Calculated properties

A 2D form of germanium phosphide (isotropic in-plane strain of +0.5%) was studied in LDA, where its electron affinity (EA) equals 4.32 eV.
SnSi3C2Ge2 (Pmm2) was studied in PBE, where its near-Fermi-level density of states (DOS, window half-width ≈ 0.2 eV) equals 0.222 states/eV per atom.
potassium plumbate (Cmcm, No. 63) was studied in PBEsol (remark: doubtful), where its directional harmonic mean hole mass ⟨1/mh*⟩⁻¹ equals 2.051 mₑ.
Within PBE, bcc iron is found to have a near-Fermi-level density of states (DOS, window half-width ≈ 0.2 eV) of 0.960 states/eV per atom, an average electron speed at the Fermi level of 3.959 10⁵ m/s, a spin polarization P close to the Fermi level of 47.50 % and a maximum site-projected spin moment of 2.232 μ_B. In experiments on it, the ordered moment is 2.2 μB (for Fe, neutron scattering).
Within r²SCAN, α-pentatantalum trisilicide (under biaxial strain of +1.6% in the (001) plane) is found to have an out-of-plane strain normal to (001) of -1.118 %.
Within PBEsol, Na3AuH4O4 (Cm) is found to have an E_form of -1.04 eV per atom.
Within EAM (force field), CuCo (P3m1, No. 156) is found to have an average volume per atom of 11.5 Å3/atom.
ZnMnSeTe (R-3m) (spins ferromagnetic) was studied in PBEsol, where its near-Fermi-level density of states (DOS, window half-width ≈ 0.4 eV) equals 0.442 states/eV per atom, its spin polarization P close to the Fermi level equals -12.35 % and its maximum site-projected spin moment equals 4.449 μ_B.
face-centered cubic niobium metal was studied in GFN1-xTB (tight binding), where its average volume per atom equals 19.2 Å3/atom. Measurements on Nb (Im-3m) find a volume of 18.56 Å³/atom (diffraction).
Within r²SCAN, ZrLaNO2 (Pmma, No. 51) is found to have an average electron effective mass of 0.55 mₑ.
AlCu6Ir (R-3m, No. 166) (under biaxial strain of -1% in the (0001) plane) was studied in LDA, where its average volume per atom equals 11.6 Å3/atom.
Within PET-OMAD-S (machine-learned potential), ordered Sn0.25Si0.75O2 (P2/m, No. 10) (+1.5% [001] uniaxial strain, lateral dimensions fixed) is found to have an energy relative to the unstrained structure of 2.343 meV per atom and an applied uniaxial stress (σ > 0 for tension) of 5.538 GPa.
PdSr2O3 (Immm, No. 71) (biaxially strained by +1.5% in the (100) plane, cell otherwise fixed) was studied in MACE-MPA-0 (machine-learned potential) (remark: without LO-TO splitting), where its highest optical phonon frequency at Γ equals 471 cm^-1.
Within PBEsol, TiScC2 (R-3m, No. 166) (uniaxial strain ∥ [0001]: +2%) is found to have a near-Fermi-level density of states (DOS, window half-width ≈ 0.2 eV) of 0.425 states/eV per atom, an average electron speed at the Fermi level of 5.588 10⁵ m/s, an energy relative to the unstrained structure of 3.377 meV per atom and an applied uniaxial stress (σ > 0 for tension) of 5.475 GPa.
Within GW (G0W0 from PBE), CHfSiO6 (P1, No. 1) is found to have a calculated direct band gap of 7.315 eV.
Within SevenNet-0 (machine-learned potential), VFeCa2O6 (P4/mmm, No. 123) is found to have an average volume per atom of 11.5 Å3/atom.
Cu2Ca3O4Cl2 (I4/mmm, No. 139) (under biaxial strain of -1% in the (001) plane) was studied in MACE-MPA-0 (machine-learned potential), where its average volume per atom equals 14.9 Å3/atom.
CeSm (P4/mmm, No. 123) was studied in PBEsol, where its total magnetic moment per atom equals 3.15 μB/atom.
Within PBE, gallium antimonide (at the lattice parameters of InSb) is found to have a Debye temperature derived from elastic moduli of 206.1 K. Experiment gives unstrained GaSb (zincblende, F-43m) a Debye temperature of 274 K (200 K, calorimetric).
TiMo (Pm-3m) (on the lattice of WMo) was studied in r²SCAN (remark: without LO-TO splitting), where its highest optical phonon frequency at Γ equals 243 cm^-1.
ordered W0.5Mo0.5Te2 (P-6m2, No. 187) was studied in SCAN, where its average electron effective mass equals 0.48 mₑ.
Ga2Ca (R-3m, No. 166) was studied in PBEsol, where its Fermi-level density of states equals 0.654 states/eV per atom.
InPr3O (Pm-3m, No. 221) was studied in MACE-MPA-0 (machine-learned potential), where its G_VRH equals 44.32 GPa, its E_VRH equals 112.3 GPa, its elastic stiffness constant C11 equals 139.2 GPa, its elastic stiffness constant C12 equals 50.65 GPa, its elastic stiffness constant C44 equals 44.34 GPa and its VRH Poisson's ratio equals 0.267.
SnSi5C2 (Cm) (+3% biaxial strain in the (001) plane, other dimensions held) was studied in GFN1-xTB (tight binding), where its calculated VBM–CBM gap equals 0.00 eV.